Computed values

Crystal	Symmetry	Method	Remark	V/N [Å³ per atom]	experimental value
Au	-	PBEsol	-	17.0	volume = 16.88 Å³/atom (293 K, diffraction)
ZnCdGeSiO6	R3	SevenNet-0 (machine-learned potential)	-	10.6	-
BaIn4	I4/mmm	PBEsol	-	29.4	-
Hf2SiGeO8	Immm	PBEsol	-	10.5	-
CaSnTe2	P4/mmm	PBE	-	33.0	-
hexagonal TaSi2	-	PBE	-	14.7	volume = 14.47 Å³/atom (diffraction)
Hf3CoNiSi3	Cmc21	r2SCAN	-	15.0	-
ScAlN2	Pmm2	PBEsol	-	9.8	-
CaPbTi2O6	P4/mmm	PBE	-	12.1	-
high-temperature clinoenstatite (MgSiO3)	C2/c	MACE-MPA-0 (machine-learned potential)	-	11.2	MgSiO3 (Pbca): volume = 10.41 Å³/atom (diffraction)
Hg2GeSe4	C2	r2SCAN	-	27.3	Hg2GeSe4 (I-4): volume = 25.87 Å³/atom (150 K, diffraction)
tetragonal zircon BiVO4	-	PBEsol	-	14.3	volume = 14.63 Å³/atom (diffraction)
In4GaP3As2	R3m	PBEsol	-	25.4	-
Rb2Cu2Ti2P3N	Fmm2	MACE-MPA-0 (machine-learned potential)	-	23.3	-
TiSn3S4Te2Se2	Cm	PBEsol	doubtful	25.6	-
WVO4	P21	r2SCAN	-	10.4	-